Computed values

In experiments on BaZrO3 (Pm-3m), the static permittivity is 43 (perovskite, 298 K). We ran r²SCAN on cubic perovskite BaZrO3 (initially P4mm) and found that its static dielectric constant ε_0 is 53.8. We ran PBEsol on WO3 [Pm-3m] (remark: without LO-TO splitting) and found that its highest-frequency Γ mode without LO–TO splitting is 582 cm^-1. We ran PBE on Ga2O3 [P-4m2] (remark: doubtful) and found that its mean density of states in a window of roughly ±0.2 eV centred on E_F is 0.076 states/eV per atom. When Mg2Cd2Zn3Te7 [R3m] is calculated with SevenNet-0+D3(BJ) (machine-learned potential), the cell volume per atom is 31.3 Å^3/atom. When MoVS4 [P-6m2] (same cell size and shape as MoVSe4) is calculated with rev-vdW-DF2 (remark: doubtful: the average over energy may be far from the value at the Fermi level itself, and can even change the other way), the mean density of states in a window of roughly ±0.2 eV centred on E_F is 0.293 states/eV per atom. When In2AlAs2Sb [I-4m2] is calculated with PET-MAD-S 1.6 (machine-learned potential), the wavenumber of the lowest-lying optical phonon at the Brillouin zone centre (negative if imaginary) is 46.63 cm^-1. When Ba2CaAs2 [Cmc2_1] (biaxially strained by +3.6% in the (001) plane, cell otherwise fixed) is calculated with PBEsol, the m_h* (harmonic average over directions) is 0.681 m0 and the mean in-plane normal stress in the tension-positive convention is 2.471 GPa. Experimentally, unstrained LiF (Fm-3m) has an optical gap of 12.61 eV (at an unstated temperature). We ran GW (G₀W₀@PBE) on B1 LiF ((001) biaxial strain, ε = +0.5%) and found that its computed direct band gap is 13.26 eV.